Simulation summary

a (0001)-oriented hexagonal La2O3 surface (12.1 Å slab) was studied in r²SCAN, where its electron affinity equals 1.28 eV. When La2O3 (P-3m1) is measured, the electron affinity is 1.9 eV.
Within r²SCAN, the point defect As_Te in ordered In0.5Ga0.5Te (No. 166) (x_As = 25%) is found to have a density of states within about 0.4 eV of the Fermi level of 0.283 states/eV per atom.
Within GGA-PBE, the (001) surface of monoclinic GaAlO3 (C2/m) (11.0 Å film) is found to have an electron affinity of 5.11 eV.
a (0001)-oriented AgLi2P surface (No. 194) (11.5 Å slab) was studied in PW91, where its work function equals 2.08 eV.
Within LAK, a (010)-oriented CuAgS surface (No. 63) (10.3 Å slab) (remark: doubtful: it includes the strain energy of another functional's geometry) is found to have a surface energy of 0.38 J/m2.
a (001)-oriented Al4GeO8 surface (No. 12) (7.6 Å slab) was studied in SevenNet-0 (machine-learned potential), where its surface energy equals 1.22 J/m2.
Within AM05, the point defect Li_i^{×} in YScSi2O7 (No. 5) (33-atom supercell) (remark: doubtful: the moment doesn't fit the electron count, so bands are partly filled on this k-mesh) is found to have a net spin moment of the cell of 0.792 μB and a largest spin moment on one atom of 0.384 μB.
a (010)-oriented ordered GeS0.5Te0.5 surface (No. 8) (4.0 Å slab) was studied in PET-OMat-S (machine-learned potential), where its surface energy equals 0.17 J/m2.
The point defect v_Te^{×} (next to 2 Ti and 1 Zr) in a sheet of ZrTiPTe2 (20-atom supercell) was studied in GGA-PBE (remark: doubtful), where its work function equals 4.73 eV.
CrNaF4 (No. 10) was studied in HSEsol, where its net magnetic moment equals 0.50 μB/atom.
ReMoS4 (No. 12) was studied in PBE+D3(BJ), where its mean spacing of the layers equals 6.023 Å.
Within rev-vdW-DF2, Hf3S2Se2Te2 (No. 12) is found to have a density of states within about 0.2 eV of the Fermi level of 0.171 states/eV per atom.
Within DFT-LDA, a (010)-oriented Ti4CN3 surface (No. 12) (4.5 Å slab) is found to have a surface energy of 3.71 J/m2.
Within GGA-PBEsol, the point defect N_O (site 3 of 3) in ordered Mg0.8Zn0.2O (No. 166) (1 out of 20) (remark: doubtful) is found to have a net spin moment of the cell of 1.002 μB and a largest spin moment on one atom of 0.376 μB.
Cu2AgNi (No. 99) was studied in MACE-MPA-0 (machine-learned potential), where its formation energy equals 0.11 eV/atom.
a (11-20)-oriented PdCo2 surface (No. 164) (5.1 Å slab) was studied in GGA-PBEsol, where its density of states within about 0.2 eV of the Fermi level equals 1.013 states/eV per atom, its spin polarisation near the Fermi level equals -73.13 % and its largest spin moment on one atom equals 1.890 μB.
A 2D sheet of NbSe2 (No. 194) (1 layer thick) was studied in DFT-LDA, where its density of states within about 0.2 eV of the Fermi level equals 0.867 states/eV per atom.
Within GGA-PBEsol, a (10-10)-oriented AgCaP surface (No. 189) (18.0 Å slab) is found to have a mean distance to the nearest neighbour of 2.689 Å, a distance between the film's outermost nuclei of 16.89 Å and a shortest distance between two atoms of 2.549 Å.
A neutral Ga vacancy (next to 1 In and 3 S) in In2Ga2SSe3 (R3m) (32-atom cell) was studied in PBE+D3(BJ), where its mean outward shift of the defect site's first shell of neighbours equals -0.489 Å and its largest shift of a host atom equals 1.218 Å.
Within GGA-PBEsol, TaGe2Sb (No. 160) is found to have a formation energy of 0.17 eV/atom.
Within rSCAN, the point defect O_i^{×} in ordered Ga0.375Al0.625As (No. 156) (pure-element reservoirs, 48-atom supercell) (remark: doubtful: it includes the strain energy of another functional's geometry) is found to have a formation energy of -1.76 eV.
The point defect Al_Co in NiPtCoFe (No. 47) (1 out of 8) was studied in GGA-PBEsol, where its density of states within about 0.4 eV of the Fermi level equals 0.807 states/eV per atom, its spin polarisation near the Fermi level equals -41.73 % and its largest spin moment on one atom equals 2.864 μB.
A sheet of Ge2Sb4SeTe7 (Cm) (1 layer) was studied in optB88-vdW (remark: doubtful), where its ionization energy equals 4.68 eV.
Within DFT-LDA, In (Fm-3m) is found to have a Drude plasma energy (mean over directions) of 10.68 eV and a resistivity times mean free path, ρλ (mean over directions) of 6.880 10⁻¹⁶ Ω m². Experiment gives In (I4/mmm) a plasma energy of 10.9 eV (unrestricted Drude plus two-Lorentz fit).
Within PBE+D3(BJ), a 2D sheet of GaScS3 (No. 156) (1 layer thick) is found to have a mean distance to the nearest neighbour of 2.347 Å, a height between the outermost atoms of 6.056 Å and a lattice constant a of 3.699 Å.
a (11-20)-oriented GeSiCSn surface (No. 160) (7.5 Å slab) was studied in rSCAN (remark: doubtful: it includes the strain energy of another functional's geometry), where its surface energy equals 1.22 J/m2.
Within GGA-PBE, the point defect v_Te^{×} (site 2 of 2) in CdBe3S2Te2 (No. 160) (32-atom supercell) is found to have a mean outward shift of the defect site's first shell of neighbours of -0.081 Å and a largest shift of a host atom of 0.227 Å.
Within WC, a (010)-oriented ordered Zr0.5Ti0.5O2 surface (No. 11) (7.2 Å slab) is found to have an electron affinity of 3.72 eV.
Within GGA-PBE, the point defect Zr_Ti^{×} (site 2 of 3) in ordered Zr0.25Ti0.75Si (No. 6) (32-atom supercell) is found to have a density of states within about 0.4 eV of the Fermi level of 0.398 states/eV per atom.
Pb2Si2GeC3 (No. 42) was studied in GGA-PBEsol, where its mean distance from C to its 4 nearest neighbours equals 2.160 Å.
The (111) surface of Co3Al (Pm-3m) (8.1 Å film) was studied in GGA-PBEsol, where its work function equals 4.88 eV.
The (11-20) surface of SnGe3 (R3m) (6.3 Å film, hydrogen-capped) was studied in GGA-PBEsol, where its calculated band gap equals 0.99 eV.